Computed values

According to DFT (r2SCAN), NaGaS2 [I-42d] has a formation energy of -1.1 eV atom⁻¹.

According to DFT (r2SCAN), the (0001) surface plane of hexagonal Zr5C4Sb [P63/mmc] has an E_surf of 1.1 J m⁻².

At the DFT (r2SCAN) level, hexagonal SrIr5Ge3 [P63/m] shows a total magnetic moment per atom of 0.0 μB per atom.

At the r2SCAN+U level, monoclinic MnFeSc2O6 [P21/m] shows a spin-spiral stabilization energy relative to the most stable collinear configuration of 10.1 meV per magnetic atom, a spin rotation per unit length along the spiral propagation direction of 379 ° per nm, a pitch length of the magnetic spiral of 10 Å and a canting angle from collinear alignment of the spin spiral's closest spins that rotate relative to each other of 63 °.

According to DFT (r2SCAN), orthorhombic RuRe2O6 [Pbcn] (remark: the magnetic order is undecided) has a largest local moment of 0.45 Bohr magnetons, a μ0M of 0.07 T, a modulus of the electron spin polarization P(EF) of 8 % and a min(E_non-FM) − EFM of 1 meV per magnetic atom.

At the r2SCAN+rVV10 level, tetragonal NbSeF2 [P4/nmm] shows a total magnetic moment per atom of 0.0 μB per atom.

At the DFT (r2SCAN) level, tetragonal KBaMn4Cu2As5 [I4mm] shows a largest local moment of 3.93 Bohr magnetons, a μ0M of 0.00 T, a modulus of the electron spin polarization P(EF) of 0.00 % and a min(E_non-FM) − EFM of -353 meV per magnetic atom.

At the DFT (r2SCAN) level, Sn2GeSi [C2/c] shows a calculated density of 4.91 g/cm3, an E_compound − E_competing phases of 39 meV per atom, a cohesive energy of 3.73 eV atom⁻¹ and a density of states at the Fermi energy of 0.00 per eV per atom.

According to DFT (r2SCAN), tetragonal Zr5O3 [I4/mmm] has a calculated density of 7.04 g/cm3, an E_compound − E_competing phases of 284 meV per atom, a cohesive energy of 6.55 eV atom⁻¹ and a density of states at the Fermi energy of 0.65 per eV per atom.

According to r2SCAN+rVV10, monoclinic LaBiSbO6 [C2/c] has a formation energy of -2.1 eV atom⁻¹.

According to DFT (r2SCAN), tetragonal Nb5MoSb2 [I4/mcm] (remark: the crystal is unstable) has an energy released on H2 uptake of 1.15 eV per molecule.

At the hybrid DFT (HSE06) level, orthorhombic ZnMnSe2 [Pmn21] shows a formation energy of -1.0 eV atom⁻¹.

At the DFT (PBEsol) level, tetragonal Mn2FeGa7N10 [P-4m2] shows a bulk modulus of 199 GPa.

According to r2SCAN+U, tetragonal Cu2HfF8 [I422] has a largest local moment of 0.80 Bohr magnetons, a μ0M of 0.00 T and a min(E_non-FM) − EFM of -1 meV per magnetic atom.

According to r2SCAN+rVV10, triclinic Mo2Te3 [P-1] has a calculated density of 7.20 g/cm3, an E_compound − E_competing phases of 32 meV per atom, a cohesive energy of 4.17 eV atom⁻¹ and a density of states at the Fermi energy of 0.45 per eV per atom.

At the DFT (r2SCAN) level, orthorhombic Mn2SnSb [Pnma] shows a largest local moment of 3.72 Bohr magnetons, a μ0M of 0.95 T, a modulus of the electron spin polarization P(EF) of 17 % and a min(E_non-FM) − EFM of 95 meV per magnetic atom.

According to r2SCAN+U+rVV10, monoclinic K4AgCuSiF12 [P2/m] has a formation energy of -2.8 eV atom⁻¹.

According to DFT (r2SCAN), tetragonal Ta3S2 [I4/mmm] has a volume per atom of 18 Å³/atom. As measured, Ta3S2 (Aem2) has a volume of 18.05 Å³/atom (diffraction).

At the r2SCAN+rVV10 level, rhombohedral NaCd6Al5As4S8 [R3m] shows a total magnetic moment per atom of 0.0 μB per atom.

At the DFT (r2SCAN) level, monoclinic W2SiO6 [P21] shows a calculated density of 8.05 g/cm3, an E_compound − E_competing phases of 109 meV per atom, a cohesive energy of 6.48 eV atom⁻¹ and a density of states at the Fermi energy of 0.09 per eV per atom.

At the r2SCAN+rVV10 level, the (110) surface plane of orthorhombic PdHg2Sn [Cmce] shows a vacuum work function of 4.2 eV.

At the G0W0@r2SCAN (with r2SCAN's spin-orbit coupling added) level, perovskite barium zirconium sulfide [Pnma] shows a calculated G0W0+SOC direct band gap of 2.04 eV and a calculated G₀W₀+SOC gap difference Eg(direct) − Eg(fundamental) of 0.00 eV.

According to DFT (r2SCAN), rhombohedral Y3InN4 [R-3m] has a calculated density of 6.43 g/cm3, an E_compound − E_competing phases of 41 meV per atom and a cohesive energy of 5.69 eV atom⁻¹.

According to r2SCAN+U, V3O5 [Cc] has a formation energy of -2.5 eV atom⁻¹. In the lab, V3O5 (P2/c) shows a formation enthalpy of -1933 kJ/mol (298 K).

According to r2SCAN+U, monoclinic BaMnCrO6 [P21/c] has a formation energy of -2.2 eV atom⁻¹.

According to DFT (r2SCAN), tetragonal Co2Be2Al [P4/mmm] has a volume per atom of 10 Å³/atom.

At the r2SCAN+rVV10 level, orthorhombic SrGePN3 [Pna21] shows a total magnetic moment per atom of 0.0 μB per atom.

At the r2SCAN+rVV10 level, trigonal CaAlC2 [P-31m] shows a volume per atom of 13 Å³/atom.

At the r2SCAN+rVV10 level, triclinic ScHfC2N5 [P-1] shows a volume per atom of 10 Å³/atom.

At the r2SCAN+rVV10 level, the (010) surface plane of orthorhombic Fr2Te [Pnma] shows an E_surf of 0.3 J m⁻².

According to DFT (r2SCAN), monoclinic Ba2NiCoN2 [C2/m] has a calculated density of 5.53 g/cm3, an E_compound − E_competing phases of 33 meV per atom, a cohesive energy of 4.38 eV atom⁻¹ and a density of states at the Fermi energy of 0.36 per eV per atom.

According to DFT (r2SCAN), hexagonal Zn2AuInO4 [P-6m2] has a calculated density of 7.95 g/cm3, an E_compound − E_competing phases of 11 meV per atom and a cohesive energy of 3.92 eV atom⁻¹.